First-principles data

Pd2Ga (Pnma)
functional: revTPSS
average volume per atom: 14.3 Å^3/atom
experimental value: volume = 14.43 Å³/atom (295 K, diffraction)

sodium lutetium sulfide (R-3m)
functional: PBEsol
average volume per atom: 21.2 Å^3/atom
experimental value: volume = 21.69 Å³/atom (300 K, diffraction)

molybdenum pentafluoride (C2/m)
functional: LDA
average volume per atom: 12.8 Å^3/atom
experimental value: volume = 14.65 Å³/atom (diffraction)

Tl2Hg3Te4 (C2/c)
functional: revPBE+D3
average volume per atom: 31.0 Å^3/atom
experimental value: volume = 31.42 Å³/atom (293 K, diffraction)